Simulation summary

formula & symmetry & system & experiment & theory & volume [Å³/atom] \\
\hline
Cd$_{4}$Sn$_{2}$SiGeO$_{12}$ & R$\bar{3}$ & - & - & MACE-MPA-0 (machine-learned potential) & 11.3 \\
Li3AsTe4 & I-42m & - & - & PET-OMAD-S (machine-learned potential) & 29.5 \\
CdSnO3 & R32 & +1.5% biaxial strain in the (11-20) plane & - & MACE-MPA-0+D3(BJ) (machine-learned potential) & 13.3 \\
ordered Ge$_{0.25}$Si$_{0.75}$O$_{2}$ & C2 & -1.2% uniaxial strain along [010] & - & SevenNet-l3i5+D3(BJ) (machine-learned potential) & 13.9 \\
CuAu-type In$_{0.5}$Ga$_{0.5}$As & - & -1.5% biaxial strain in the (001) plane & - & SevenNet-l3i5 (machine-learned potential) & 26.3 \\
D023 hafnium trialuminide & I4/mmm & -2% uniaxial strain along [001] & - & PET-OMat-S (machine-learned potential) & 17.0 \\
gallium(III) nitride & - & +1.5% biaxial strain in the (0001) plane & unstrained GaN (P63mc): volume 11.52 Å³/atom (diffraction) & PBEsol & 11.6 \\
rock-salt magnesium selenide & - & - & - & PBEsol & 20.2 \\